DFT results

* (100) orthorhombic GaAl₂P₃ surface [Imm2], 5.8 Å thick film: HSE06@PBE VBM depth below vacuum 6.01 eV
* (100) orthorhombic Al₃PSb₂ surface [Imm2], 4.2 Å thick film: LAK VBM depth below vacuum 5.58 eV
* CuGaBr4 [P2/m], sheet, 3 layers: PBEsol+D3(BJ) VBM depth below vacuum 4.87 eV
* rhombohedral InGaSSe [R3m], nanosheet, 4-layer stack: optB86b-vdW (remark: doubtful) VBM depth below vacuum 4.69 eV
* (0001) α-Ga₂O₃ surface [R3̄c], 4.5 Å thick film: PBE VBM depth below vacuum 6.18 eV
* (111) vacancy-ordered double perovskite Cs₂SnI₆ surface, 6.7 Å thick film: PBEsol+D3 VBM depth below vacuum 5.62 eV; vs measured: Cs2SnI6 (Fm-3m): ionisation energy = 5.92 eV (approximate value, X-ray photoelectron spectroscopy)
* α-MgCl2 [R-3m], sheet, 2 layers: r2SCAN VBM depth below vacuum 8.59 eV
* (010) orthorhombic Sr₂HfO₄ surface [Pbam], 10.3 Å thick film: PBE0@PBE VBM depth below vacuum 5.98 eV
* zinc-blende GaP [F-43m], (110) surface, 5.8 Å film: PBE+D3(BJ) VBM depth below vacuum 5.38 eV; vs measured: ionisation energy = 6.01 eV ((110) face)
* (112̄0) hexagonal CaCuP surface [P6₃/mmc], 4.0 Å thick film: r2SCAN VBM depth below vacuum 3.83 eV
* (100) orthorhombic InGa₂As₃ surface [Imm2], 8.1 Å thick film: revPBE+D3(BJ) VBM depth below vacuum 4.80 eV
* GaAlNP [P3m1], (11-20) surface, 3.5 Å film: WC VBM depth below vacuum 5.55 eV
* (100) tetragonal InGa₂Al₂As₅ surface [I4̄m2], 6.1 Å thick film: PBEsol VBM depth below vacuum 4.99 eV
* (0001) phenacite-type Ge₃N₄ surface, 4.6 Å thick film: PBE0@PBE VBM depth below vacuum 7.29 eV
* hexagonal BN [P6̄m2], nanosheet, 3-layer stack: r²SCAN+rVV10 VBM depth below vacuum 6.01 eV
* GeTiO3 [R-3], sheet, 2 layers: rev-vdW-DF2 VBM depth below vacuum 5.58 eV